Calculated properties

According to SOGGA, delafossite CuInO2 [R-3m] (+3.6% shear strain between [0001] and [1-100]) (remark: without LO-TO splitting) has a highest-frequency Γ mode without LO–TO splitting of 657 cm^-1. As measured, unstrained CuInO2 (3-layer polytype, R-3m) has a highest zone-centre phonon of 678 cm⁻¹ (powder, Raman).

According to GGA-PBEsol, wurtzite ZnSe ((10$\bar{1}$0)-plane biaxial strain: -4.5%) (remark: without LO-TO splitting) has a highest-frequency Γ mode without LO–TO splitting of 243 cm^-1. As measured, unstrained ZnSe (zinc blende, F-43m) has a highest zone-centre phonon of 205 cm⁻¹ (powder, 300 K, Raman scattering).

At the SG4 level, Sn$_3$Pb$_3$S$_2$Se$_4$ [#164] (+0.75% [1$\bar{1}$00] uniaxial strain) (remark: without LO-TO splitting) shows a highest-frequency Γ mode without LO–TO splitting of 225 cm^-1.

At the HISS level, SnMg$_3$S$_4$ [#123] (remark: without LO-TO splitting) shows a highest-frequency Γ mode without LO–TO splitting of 329 cm^-1.

At the r²SCAN level, In$_2$Ba [#74] ((001)-plane biaxial strain: -0.75%) (remark: without LO-TO splitting) shows a highest-frequency Γ mode without LO–TO splitting of 140 cm^-1.

According to MACE-MPA-0 (machine-learned potential), LiRbSO$_4$ [#216] (remark: without LO-TO splitting) has a highest-frequency Γ mode without LO–TO splitting of 1080 cm^-1.

According to SevenNet-0 (machine-learned potential), Co$_3$Ir$_3$MoTi [#115] (remark: without LO-TO splitting) has a highest-frequency Γ mode without LO–TO splitting of 235 cm^-1.

At the PET-OMat-S (machine-learned potential) level, MgYCu4 [F-43m] (on the lattice of MgYCo4) (remark: without LO-TO splitting) shows a highest-frequency Γ mode without LO–TO splitting of 308 cm^-1.

At the GGA-PBEsol level, CuAuK$_2$Se$_2$ [#12] (remark: without LO-TO splitting) shows a highest-frequency Γ mode without LO–TO splitting of 317 cm^-1.

At the GGA-PBEsol level, AgCaP [#194] (remark: without LO-TO splitting) shows a highest-frequency Γ mode without LO–TO splitting of 273 cm^-1.

At the MACE-MPA-0 (machine-learned potential) level, Ce$_2$O$_2$Se [#164] (lattice fixed to that of Yb$_2$O$_2$Se) (remark: doubtful: it relaxed to a cell whose proportions differ from the given one's by over 8%; without LO-TO splitting) shows a highest-frequency Γ mode without LO–TO splitting of 361 cm^-1.

At the CHGNet 0.3.0 (machine-learned potential) level, Al$_4$InAsSb$_4$ [#160] (remark: without LO-TO splitting) shows a highest-frequency Γ mode without LO–TO splitting of 260 cm^-1.

At the Stillinger-Weber (force field) level, Zn$_4$CdSe$_4$Te [#160] (under 0.5 GPa) (remark: without LO-TO splitting) shows a highest-frequency Γ mode without LO–TO splitting of 328 cm^-1.

At the GGA-PBEsol level, Fe$_2$Pt$_5$Ni [#139] (remark: without LO-TO splitting) shows a highest-frequency Γ mode without LO–TO splitting of 233 cm^-1.

At the DFT-LDA level, β-PbO$_2$ ((100)-plane biaxial strain: +1.2%) (remark: without LO-TO splitting) shows a highest-frequency Γ mode without LO–TO splitting of 632 cm^-1. Measurements on unstrained PbO2 (P42/mnm) find a highest zone-centre phonon of 653 cm⁻¹ (Raman).

At the r²SCAN level, Nb2Hf2GeSi [P4mm] (on the lattice of Nb2Ti2GeSi) (remark: without LO-TO splitting) shows a highest-frequency Γ mode without LO–TO splitting of 427 cm^-1.